Computed values

HSE06@PBE run on WMoS4, sheet, +2% uniaxial strain in its plane, at right angles to a shortest lattice vector, other dimensions held finished: theoretical electronic band gap = 2.02 eV
r²SCAN run on SrMnO₃ in P6₃/mmc, spin-unpolarized (remark: doubtful: it includes the strain energy of another functional's geometry) finished: energy referenced to the solution from a ferromagnetic initial guess = 1494 meV per Mn atom
GGA-PBE run on CdHgSTe in Pmm2, +0.5% isotropic strain within the (001) plane finished: largest S–ligand distance in the first coordination shell = 2.654 Å, out-of-plane strain normal to (001) = -0.723 %
MACE-MPA-0 (machine-learned potential) run on Al₂Ni in Fm3̄m, in the Al₂Cu lattice finished: K0 = 77 GPa
GGA-PBE run on KAlF₄ in I4̄m2 finished: volume per atom = 16.8 A^3/atom; vs measured: KAlF4 (P4/mbm): volume = 13.04 Å³/atom (diffraction)
GGA-PBEsol run on Ge₂HfN₄ in Cc, +0.5% isotropic strain within the (100) plane finished: largest N–ligand distance in the first coordination shell = 2.073 Å, out-of-plane strain normal to (100) = -0.313 %
MACE-MPA-0 (machine-learned potential) run on Eu₂ZrTiO₆ in P4/mmm (remark: without LO-TO splitting) finished: top zone-centre optical mode = 710 cm^-1
GGA-PBE run on MgGeN2 in P3m1 finished: lowest optical phonon frequency at Γ (imaginary shown as negative) = 158.0 cm^-1
SevenNet-0 (machine-learned potential) run on MgCu₃O₄ in P3m1 finished: enthalpy of formation = -1.00 eV/atom
PBE0@PBE run on HfSiC₂ in P3m1 finished: theoretical electronic band gap = 2.44 eV
SevenNet-l3i5 (machine-learned potential) run on Na3AgS2 in Ibam, +0.5% biaxial strain in the (001) plane finished: volume per atom = 23.9 A^3/atom; vs measured: unstrained Na3AgS2 (Ibam): volume = 23.06 Å³/atom (diffraction)
MACE-MPA-0 (machine-learned potential) run on HfTiN in Cmmm, +1.2% uniaxial strain along [010] finished: volume per atom = 14.0 A^3/atom
MEAM (force field) run on gamma-TiAl in P4/mmm finished: volume per atom = 16.5 A^3/atom
LDA run on spinel CdAl2O4 in Fd-3m, -0.8% uniaxial strain along [001] finished: electron effective mass m* = 0.31 m0
MACE-MPA-0+D3(BJ) (machine-learned potential) run on Y₂ZrO₅ in C2/c, +0.75% isotropic strain within the (001) plane finished: elastic strain energy = 1.150 meV atom⁻¹, mean in-plane stress (negative in compression) = 1.688 GPa
GGA-PBEsol run on ordered CdSe₀.₂₅Te₀.₇₅ in P4/mmm finished: K0 = 59 GPa
MACE-MPA-0 (machine-learned potential) run on Mg₁₄CuMnO₁₆ in P4/mmm, -2.4% biaxial strain in (001), no Poisson relaxation finished: elastic strain energy = 12.89 meV atom⁻¹, mean in-plane stress (negative in compression) = -9.462 GPa
GGA-PBE run on CoPtAl₂ in P4/mmm, in the CoNiAl₂ lattice finished: magnetic moment per atom = 0.21 μ_B/atom
LDA run on Mo₆NiRh in Pm3̄, +1% isotropic strain within the (110) plane finished: mean density of states in a window of roughly ±0.2 eV centred on EF = 1.268 states/eV per atom
GGA-PBEsol run on Hf₃ZrSe₄Te₄, ultrathin sheet, ε_biax = -3% in plane finished: theoretical electronic band gap = 0.00 eV
GGA-PBEsol run on AuGaAl in F4̄3m, +1.5% isotropic strain within the (001) plane finished: mean density of states in a window of roughly ±0.2 eV centred on EF = 0.295 states/eV per atom, average Fermi velocity = 11.13 10⁵ m/s, elastic strain energy = 2.271 meV atom⁻¹, mean in-plane stress (negative in compression) = 1.394 GPa
PET-OMAD-S (machine-learned potential) run on SnC2Si9 in P3, -2% biaxial strain in the (0001) plane finished: elastic strain energy = 11.33 meV atom⁻¹, mean in-plane stress (negative in compression) = -5.441 GPa
rev-vdW-DF2 run on VPtS₄ in P2/m finished: volume per atom = 18.1 A^3/atom
LAK run on TaNb₂CN₂ in P3m1 finished: enthalpy of formation = -0.95 eV/atom
GGA-PBE run on HfZr₂TiS₈ in I4̄2m finished: enthalpy of formation = -1.28 eV/atom
r²SCAN run on MoSiC₂ in P3m1 finished: average Fermi velocity = 3.829 10⁵ m/s
GGA-PBE run on ZrSnS2Se2, sheet, +3% biaxial strain in its plane finished: mean distance to the closest neighbouring atom = 2.585 Å, height difference Δz between the highest and lowest atoms = 3.165 Å, shortest S–X distance (X in the first shell) = 2.473 Å, largest S–ligand distance in the first coordination shell = 3.313 Å
MACE-MPA-0 (machine-learned potential) run on Zn₃Ga₂O₆ in R3m, +2% biaxial strain in (0001), no Poisson relaxation finished: elastic strain energy = 9.601 meV atom⁻¹, mean in-plane stress (negative in compression) = 6.284 GPa
PET-OMat-S (machine-learned potential) run on Pd2Ag3Cu2Ga in Pmmm (remark: without LO-TO splitting) finished: top zone-centre optical mode = 197 cm^-1
GGA-PBE run on HfZrSi₂O₈ in I4̄m2, +0.8% isotropic strain within the (001) plane finished: volume per atom = 11.3 A^3/atom
LDA run on ordered GeS₀.₅Te₀.₅ in Cm, -0.75% isotropic strain within the (100) plane finished: theoretical electronic band gap = 0.41 eV
GGA-PBE run on C15 LaNi₂ in Fd3̄m, -4.5% biaxial strain in (001), no Poisson relaxation (remark: without LO-TO splitting) finished: top zone-centre optical mode = 273 cm^-1